Simulation summary

Sc2Br3 in C2/m
functional: vdW-DF3-opt2
average volume per atom: 27.4 A^3/atom

AlSiTe in R-3m
functional: r²SCAN
average volume per atom: 28.0 A^3/atom

intermetallic BaMg3In9 in C2/m
functional: r²SCAN
average volume per atom: 26.2 A^3/atom

MgZrO3 (magnesium zirconium oxide) in R3c
functional: r2SCAN+rVV10
average volume per atom: 11.4 A^3/atom

TlAsSe3 in P21
functional: HSE06+D3
average volume per atom: 28.0 A^3/atom

Ti16ReC8As7 in P-6m2
functional: r²SCAN
average volume per atom: 13.2 A^3/atom

RaCoO2 in Cmcm
functional: r²SCAN
average volume per atom: 16.7 A^3/atom

Sr2Ag2ZrS5 in C2/m
functional: r²SCAN
average volume per atom: 22.6 A^3/atom

Mn2HfSe6 (manganese hafnium selenide) in P-3m1
functional: r2SCAN+U
average volume per atom: 24.1 A^3/atom

Zr6C2N in P42/mnm
functional: r2SCAN+rVV10
average volume per atom: 16.7 A^3/atom

intermetallic YPdIn in P-62m
functional: r²SCAN
average volume per atom: 21.8 A^3/atom

AcSnSe3 (actinium tin selenide) in P2_1/c
functional: r2SCAN+rVV10
average volume per atom: 30.1 A^3/atom

ScAl53N54 in R3
functional: r²SCAN
average volume per atom: 10.5 A^3/atom

intermetallic Mo8Cr in I4/mmm
functional: r²SCAN
average volume per atom: 15.3 A^3/atom

PrMo2Si2C in P4/mmm
functional: r²SCAN
average volume per atom: 16.2 A^3/atom
experimental value: volume 16.01 Å³/atom (295 K, diffraction)

FeTi2O5 in C2/c
functional: r2SCAN+U
average volume per atom: 10.8 A^3/atom
experimental value: FeTi2O5 (Cmcm): volume 11.62 Å³/atom (diffraction)